Computed values

| crystal | space group | case | method | remark | result | observed |
|---|---|---|---|---|---|---|
| YTaO4 | Pmn21 | neutral Y vacancy, 24-atom cell, from the pure elements | r2SCAN+D3(BJ)-ATM | - | formation enthalpy 13.5 eV | - |
| güggenite (MgCu2O3) | - | O-site As (As_O) (4-fold site), 1 in 24 | HSE12 | - | electronic density of states near the Fermi level (within about 0.4 eV) 0.165 states/eV per atom | - |
| Cu5Pt3Ni6 | #8 | - | EAM (force field) | - | K_0 167 GPa | - |
| wurtzite GaAs | #186 | Ga-site Ta (Ta_Ga), 1 in 24 | AM05 | doubtful: it includes the strain energy of another functional's geometry | ΔE_sub 2.7 eV | - |
| TiNb | #139 | (110) face, 8.2 Å film | GGA-PBEsol | - | work function 3.6 eV | - |
| Sr2Pt3AgGe4 | C222 | In substituting for Ge (site 3 of 3), 1 in 12 | MS1 | doubtful: it includes the strain energy of another functional's geometry | ΔE_sub 0.3 eV | - |
| TiNi4Au | #216 | neutral Ti vacancy defect (Vac_Ti), 24-atom cell | r2SCAN+rVV10 | - | electronic density of states near the Fermi level (within about 0.4 eV) 0.965 states/eV per atom | - |
| Co3Ni | #139 | - | GGA-PBEsol | without LO-TO splitting | maximum zone-center phonon frequency (no LO-TO splitting) 265 cm^-1 | - |
| MoPd5 | #65 | neutral Pd on the Mo site (Pd_Mo), 36-atom cell | r²SCAN | - | electronic density of states near the Fermi level (within about 0.4 eV) 0.891 states/eV per atom | - |
| InAlGa2P3Sb | Pm | - | r²SCAN | - | mean atomic volume 24 Å³ per atom | - |
| Cu2B2SSe3 | #5 | S-site As (As_S), 1 in 4 | GGA-PBEsol | - | ΔE_sub 1.5 eV | - |
| Pt4Cu5Al | #2 | (001) face, 11.5 Å film | EAM (force field) | - | surface energy 2.8 J/m² | - |
| CaYSeS | #160 | neutral Ca on the Y site (Ca_Y), 28-atom cell, from the pure elements | GGA-PBEsol | - | formation enthalpy -0.2 eV | - |
| RhAuCu4 | #216 | - | r²SCAN | - | electronic density of states near the Fermi level (within about 0.4 eV) 0.426 states/eV per atom | - |
| Sr2UCu2S5 | C2/m | - | MACE-MPA-0 (machine-learned potential) | - | mean atomic volume 22 Å³ per atom | - |
| Ta2TiSi2C5 | #156 | C-site Ge (Ge_C) (next to 4 Si), 1 in 15 | MACE-MPA-0 (machine-learned potential) | - | ΔE_sub 0.9 eV | - |
| scheelite-type SrCrO4 | - | - | r2SCAN+rVV10 | - | computed largest energy gap near the Fermi level 2.698 eV; computed electronic gap between occupied and empty levels 2.698 eV | SrCrO4 (P21/c): band gap = 2.44 eV (powder, UV-visible diffuse reflectance) |
| WPt3Cu2 | P4/mmm | (110) surface, 7.8 Å film | PET-OMAD-S (machine-learned potential) | - | surface energy 2.4 J/m² | - |
| Pt7AlGe2 | #139 | (100) face, 6.0 Å film | N12 | - | electronic density of states near the Fermi level (within about 0.2 eV) 0.438 states/eV per atom | - |
| PtS | P42/m | Ta substituting for Pt (site 1 of 3), 1 in 16 | r²SCAN | - | ΔE_sub 1.0 eV | - |
| Au5Cu | #189 | - | r²SCAN | - | lattice constant a 4.957 Å; c 4.709 Å; mass per unit volume 17.37 g/cm3; mean nearest-neighbour distance 2.828 Å; shortest nearest-neighbor distance 2.796 Å | - |
| Ti6C2N | #136 | - | SevenNet-0 (machine-learned potential) | - | E_f -1.0 eV atom⁻¹ | - |
| Ti3Ru | #63 | (010) face, 17.7 Å film | HSE12s | - | electronic density of states near the Fermi level (within about 0.2 eV) 0.684 states/eV per atom | - |
| Ti3Ni3Ge2Si | #189 | - | r²SCAN | - | electronic density of states near the Fermi level (within about 0.4 eV) 0.657 states/eV per atom | - |